Calculations on Nb₂Fe (P3̄m1) (in the Nb₂Ru lattice) with PBEsol (remark: without LO-TO splitting) yield a top optical phonon of 234 cm⁻¹.

Calculations on SrMgPtGe₂ (I4̄m2) ((001) biaxial strain, ε = +2.25%) with r²SCAN (remark: without LO-TO splitting) yield a top optical phonon of 282 cm⁻¹.

With PBEsol, we obtain for FeNi4 (Immm) (+3% biaxial strain in the (100) plane) (remark: without LO-TO splitting) a top optical phonon of 249 cm⁻¹.

Calculations on In₂S₂BrI (Cm) with LDA (remark: without LO-TO splitting) yield a top optical phonon of 314 cm⁻¹.

With r²SCAN, we obtain for GaPbO₃ (P3̄1m) (in the AlPbO₃ lattice) (remark: without LO-TO splitting) a top optical phonon of 712 cm⁻¹.

With PET-OMat-S (machine-learned potential), we obtain for PtSiGe (Pmn21) (remark: without LO-TO splitting) a top optical phonon of 384 cm⁻¹.

With r²SCAN+D4, we obtain for MgIn₂SeS₃ (P1) (ε_[100] = +3.6%, uniaxial) (remark: without LO-TO splitting) a top optical phonon of 346 cm⁻¹.

Calculations on Sc₂RuNi (P4/mmm) with r²SCAN (remark: without LO-TO splitting) yield a top optical phonon of 330 cm⁻¹.

With rigid-ion Morse (force field), we obtain for Ba₂ZrSnO₆ (P4/mmm) (remark: without LO-TO splitting) a top optical phonon of 846 cm⁻¹.

With HSE06, we obtain for YIrAl₄Si₂ (P4/mmm) (remark: without LO-TO splitting) a top optical phonon of 474 cm⁻¹.

Calculations on Ag3Tl2BiO6 (C2/m) (+1.6% biaxial strain in the (100) plane) with HSE06 (remark: without LO-TO splitting) yield a top optical phonon of 540 cm⁻¹.

Calculations on Li2ZrCl6 (R-3) with r²SCAN+D3(BJ)-ATM (remark: without LO-TO splitting) yield a top optical phonon of 351 cm⁻¹.

With r²SCAN, we obtain for PdAu₃ (I4/mmm) (remark: without LO-TO splitting) a top optical phonon of 165 cm⁻¹.

Calculations on ZrTaP (P6̄2m) with PBEsol (remark: without LO-TO splitting) yield a top optical phonon of 420 cm⁻¹.

With MACE-MPA-0 (machine-learned potential), we obtain for Hf₃TiIn (Imm2) (ε_[100] = +2%, uniaxial) (remark: without LO-TO splitting) a top optical phonon of 166 cm⁻¹.

Calculations on RbFeSe₂ (I4̄m2) with HSE06 (remark: not the ground state; doubtful: it relaxed to a cell whose proportions differ from the given one's by over 8%; without LO-TO splitting) yield a top optical phonon of 260 cm⁻¹.

Calculations on lonsdaleite elemental silicon ((112̄0) biaxial strain, ε = -2%) with PBEsol (remark: without LO-TO splitting) yield a top optical phonon of 516 cm⁻¹. When unstrained Si (4-layer polytype, P63/mmc) is measured, the highest zone-centre phonon is 516 cm⁻¹ (powder, Raman at room temperature).

With HSE06, we obtain for TaW₃Mo₄ (Pmmm) (in the TaNb₃Mo₄ lattice) (remark: without LO-TO splitting) a top optical phonon of 255 cm⁻¹.

Calculations on MoPtAl₂ (P4/mmm) ((001) plane strained biaxially by -3%, remaining dimensions unchanged) with HSEsol+SOC (remark: without LO-TO splitting) yield a top optical phonon of 396 cm⁻¹.

With PBEsol, we obtain for Fe5Ga (Cmmm) (remark: without LO-TO splitting) a top optical phonon of 318 cm⁻¹.

Calculations on MgAg2Al2 (C2/m) with r²SCAN (remark: without LO-TO splitting) yield a top optical phonon of 342 cm⁻¹.

With HSE12s, we obtain for CuAu-type NbIr (remark: without LO-TO splitting) a top optical phonon of 213 cm⁻¹.

Calculations on PdCuNiSn2 (P3m1) with HISS (remark: without LO-TO splitting) yield a top optical phonon of 223 cm⁻¹.

Calculations on CdGa₄Sb₄Se (R3m) with r²SCAN (remark: without LO-TO splitting) yield a top optical phonon of 242 cm⁻¹.

With PBEsol, we obtain for CsPSSe₂ (Immm) (ε_[100] = +0.8%, uniaxial) (remark: without LO-TO splitting) a top optical phonon of 509 cm⁻¹.

With r²SCAN, we obtain for SnCdS₂ (P3m1) (remark: without LO-TO splitting) a top optical phonon of 293 cm⁻¹.

Calculations on Hf2TaSn (Cmcm) with MACE-MPA-0 (machine-learned potential) (remark: without LO-TO splitting) yield a top optical phonon of 165 cm⁻¹.

With MACE-MPA-0 (machine-learned potential), we obtain for Fe₃Ge (Fm3̄m) (under uniaxial strain of +2.4% in the [111] direction, other dimensions fixed) (remark: without LO-TO splitting) a top optical phonon of 239 cm⁻¹.

Calculations on Be3Zn2Se2Te3 (R3m) with PET-OMat-S (machine-learned potential) (remark: without LO-TO splitting) yield a top optical phonon of 520 cm⁻¹.

With HSE06, we obtain for cadmium nitride (P3̄m1) (remark: without LO-TO splitting) a top optical phonon of 340 cm⁻¹.

With PBEsol, we obtain for SrAg₂Ga₂ (I4/mmm) (remark: without LO-TO splitting) a top optical phonon of 198 cm⁻¹.

Calculations on Li2MgZnH6 (R3) (at 12 GPa) with r²SCAN (remark: without LO-TO splitting) yield a top optical phonon of 1661 cm⁻¹.